Computed values

monoclinic Cl<sub>4</sub>GaOTa (#5), sheet, 2 layers; DFT (LDA); calculated lowest direct band-gap energy E<sub>dir</sub> 2.224 eV
orthorhombic ordered Cd<sub>0.5</sub>Zn<sub>0.5</sub>Se (#31), (100) surface, 6.2 Å film; rev-vdW-DF2; calculated lowest direct band-gap energy E<sub>dir</sub> 1.767 eV [measured: bulk Cd0.5Zn0.5Se (alloy, F-43m): band gap = 2.1 eV (experimental value quoted from Adachi's 2009 compilation)]
orthorhombic GaO<sub>2</sub>Tl (#46); DFT-HSE06; calculated lowest direct band-gap energy E<sub>dir</sub> 3.466 eV
Sb4SeTe5 (Imm2), (010) surface, 12.3 Å film; DFT-HSE06; calculated lowest direct band-gap energy E<sub>dir</sub> 0.237 eV
orthorhombic PbTe<sub>2</sub> (#58), (001) surface, 4.7 Å film; HISS+SOC; calculated lowest direct band-gap energy E<sub>dir</sub> 0.947 eV
monoclinic CdHg<sub>2</sub>Te<sub>3</sub> (#9), (010) surface, 13.8 Å film; PBEsol+D3; calculated lowest direct band-gap energy E<sub>dir</sub> 0.703 eV
IrSbS (Pca21); HISS; calculated lowest direct band-gap energy E<sub>dir</sub> 2.725 eV
orthorhombic BaO<sub>2</sub>Zn (#62), (100) surface, 11.9 Å film; HISS+SOC; calculated lowest direct band-gap energy E<sub>dir</sub> 2.955 eV
tetragonal ordered In<sub>0.2</sub>Ga<sub>0.8</sub>Sb (#82), (100) surface, 9.8 Å film; DFT-HSE06; calculated lowest direct band-gap energy E<sub>dir</sub> 1.247 eV
Hf2S3Te (Pm); HSE06+D3; calculated lowest direct band-gap energy E<sub>dir</sub> 0.690 eV
SbSe2 (C2/m); HSE12; calculated lowest direct band-gap energy E<sub>dir</sub> 1.621 eV
tetragonal Ba<sub>2</sub>HfSe<sub>4</sub> (#139), (100) surface, 12.8 Å film; DFT-HSE06; calculated lowest direct band-gap energy E<sub>dir</sub> 1.656 eV
monoclinic ordered Cs<sub>0.6</sub>Rb<sub>0.4</sub>I (#12); HISS; calculated lowest direct band-gap energy E<sub>dir</sub> 5.193 eV; hole effective mass m<sub>h</sub>* harmonically averaged over directions 1.317 mₑ
tetragonal AgCuIn<sub>2</sub>Se<sub>4</sub> (#121), (100) surface, 14.8 Å film; DFT-HSE06; calculated lowest direct band-gap energy E<sub>dir</sub> 0.871 eV [measured: AgCuIn2Se4 (alloy, I-42d): band gap = 1.14 eV (film, optical absorption)]
monoclinic Ag1 As1 Ba1 Te3 (#11); vdW-DF-cx (remark: doubtful: the gap is so narrow that the bands may be crossed or inverted); calculated lowest direct band-gap energy E<sub>dir</sub> 0.199 eV
orthorhombic AuKO<sub>2</sub> (#63), (100) surface, 10.8 Å film; DFT-HSE06; calculated lowest direct band-gap energy E<sub>dir</sub> 3.118 eV
tetragonal CdO<sub>6</sub>SnW (#102); DFT-HSE06; calculated lowest direct band-gap energy E<sub>dir</sub> 3.684 eV
NaPbIrH6 (F-43m), (110) surface, 10.4 Å film; DFT-r2SCAN; calculated lowest direct band-gap energy E<sub>dir</sub> 2.440 eV
tetragonal ordered Ga<sub>0.2</sub>Al<sub>0.8</sub>N (#82), (100) surface, 3.5 Å film; rSCAN; calculated lowest direct band-gap energy E<sub>dir</sub> 1.106 eV
rhombohedral ordered Hg<sub>0.6</sub>Zn<sub>0.4</sub>Te (#160), (11-20) surface, 4.5 Å film; DFT-PBEsol; calculated lowest direct band-gap energy E<sub>dir</sub> 1.642 eV
monoclinic AtPoRh (#12), sheet, 2 layers; rVV10; calculated lowest direct band-gap energy E<sub>dir</sub> 0.546 eV
trigonal Ba<sub>2</sub>H<sub>3</sub>I (#164), (11-20) surface, 6.7 Å film; HLE16; calculated lowest direct band-gap energy E<sub>dir</sub> 3.400 eV
Cd2SnO4 (Pbam), (010) surface, 9.9 Å film; vdW-DF3-opt2; calculated lowest direct band-gap energy E<sub>dir</sub> 0.689 eV
tetragonal Pb<sub>3</sub>Se<sub>4</sub>Sn (#123); DFT-HSE06; calculated lowest direct band-gap energy E<sub>dir</sub> 0.224 eV